Simulation summary

At the HSEsol level, triclinic Li₄MgPtS₄ in P-1, No. 2 (no spin) shows a formation energy of -1.22 eV per atom.

According to r²SCAN+U, tetragonal FeOsO₄ in I4₁md, No. 109 has a formation energy of -1.43 eV per atom.

According to r²SCAN+D4, trigonal YTe₂ in P-3m1, No. 164 has a formation energy of -1.16 eV per atom.

According to DFT (r2SCAN), cubic CdRh₂S₄ in Fd-3m, No. 227 has a formation energy of -0.69 eV per atom.

At the DFT (r2SCAN) level, orthorhombic VF₃ in Cmcm, No. 63 shows a formation energy of -3.28 eV per atom. As measured, VF3 (R-3c) has a formation enthalpy of -1263 kJ/mol (quoted experimental enthalpy).

At the hybrid DFT (HSE06) level, rhombohedral K₃Zn₇InSn₆Sb₁₀ in R3c, No. 161 shows a formation energy of -0.18 eV per atom.

At the DFT (r2SCAN) level, hexagonal YMnCo₄ in P-6m2, No. 187 shows a formation energy of -0.13 eV per atom.

At the r²SCAN+rVV10 level, orthorhombic Tm₂TeS₂ in Immm, No. 71 shows a formation energy of -2.15 eV per atom.

At the DFT-PBEsol level, zeta-Ta4C3 in R-3m shows a formation energy of -0.66 eV per atom.

At the DFT (r2SCAN) level, orthorhombic MgHg₂Te₃ in Imm2, No. 44 shows a formation energy of -0.48 eV per atom.

According to r²SCAN+U, orthorhombic RhVO₄ in Cmcm, No. 63 has a formation energy of -1.78 eV per atom.

According to DFT (r2SCAN), monoclinic Ba₃Al₆Si₂O₁₆ in C2, No. 5 has a formation energy of -3.27 eV per atom.

At the DFT (r2SCAN) level, hexagonal TbNiGeH₂ in P6₃/mmc, No. 194 shows a formation energy of -0.68 eV per atom.

According to hybrid DFT (HSE06), Cu2ZnGeTe4 in Pc has a formation energy of -0.30 eV per atom.

According to DFT (r2SCAN), trigonal Ti₂Ag₅B₂ in P-3m1, No. 164 has a formation energy of -0.35 eV per atom.

At the DFT (r2SCAN) level, orthorhombic Ti₂SnO₆ in Pbcn, No. 60 shows a formation energy of -2.82 eV per atom.